First-principles data

When monoclinic Cs4IrS4 (C2/m) (+3% uniaxial strain along [100]) is calculated with r2SCAN (remark: not the ground state), the maximum local spin moment is 1.382 Bohr magnetons, the E(ε) − E(0) is 1.418 meV/atom and the axial stress under uniaxial loading (tensile positive) is 0.419 GPa. When triclinic C10H12Br2CuN4O2 (P-1) (at 4 GPa) is calculated with BEEF-vdW, the maximum local spin moment is 0.463 Bohr magnetons. When trigonal NaAgRuCl6 (P312) is calculated with HSE06 (remark: doubtful: the run may have ended in a false, metastable or unconverged electronic or spin state), the maximum local spin moment is 1.284 Bohr magnetons. When GdVO4 (I41/amd) (-0.75% biaxial strain in the (100) plane) is calculated with PBEsol, the maximum local spin moment is 6.783 Bohr magnetons, the E(ε) − E(0) is 1.838 meV/atom and the average in-plane stress (tensile positive) is -2.561 GPa. When tetragonal Zn7CuO8 (P4/mmm) (+2% biaxial strain in the (110) plane, other dimensions held) is calculated with HSE06, the maximum local spin moment is 0.788 Bohr magnetons. When CrGaB2O6 (R-3) (spins 120° spiral) is calculated with HSE06, the maximum local spin moment is 2.886 Bohr magnetons and the energy relative to the ferromagnetically initialized state is 0.628 meV per Cr atom. When rhombohedral NpNi2 (R-3m) (+1.5% uniaxial strain along [0001]) is calculated with HSE06 (remark: doubtful: the result may have an error that comes from the set-up or the analysis), the maximum local spin moment is 3.446 Bohr magnetons. When trigonal AcFeO6I (P312) is calculated with r2SCAN, the maximum local spin moment is 3.958 Bohr magnetons. When monoclinic HfVSe2Te2 (Cm) is calculated with HISS, the maximum local spin moment is 1.914 Bohr magnetons. We ran r2SCAN+rVV10 on triclinic CuFeBr2I2 (P1) (+1% biaxial strain in the (001) plane) and found that its maximum local spin moment is 3.716 Bohr magnetons, its E(ε) − E(0) is 0.290 meV/atom and its average in-plane stress (tensile positive) is 0.145 GPa. We ran HSE06 on monoclinic CaCr2O5 (P2_1/m) (remark: not the ground state) and found that its maximum local spin moment is 1.693 Bohr magnetons. When cubic Mn2O3 is calculated with PBEsol+SOC, the maximum local spin moment is 3.756 Bohr magnetons and the maximum absolute site-resolved orbital moment m_orb is 0.016 Bohr magnetons. In experiments on Mn2O3 (Pbca), the ordered moment is 4.2 μB (for Mn, 2 K, neutron powder diffraction). When monoclinic CsCr5Se8 (C2/m) (at 0.5 GPa) is calculated with r2SCAN, the maximum local spin moment is 3.191 Bohr magnetons. When orthorhombic HfFe2O (Cmmm) (spins parallel) is calculated with HSE06, the maximum local spin moment is 3.128 Bohr magnetons. When tetragonal BaLaFeTaO6 (I-4) (-2.4% uniaxial strain along [100]) is calculated with HSE06, the maximum local spin moment is 3.659 Bohr magnetons. When InMnVH6 (P312) is calculated with r2SCAN (remark: doubtful: the cell isn't fully relaxed), the maximum local spin moment is 1.655 Bohr magnetons.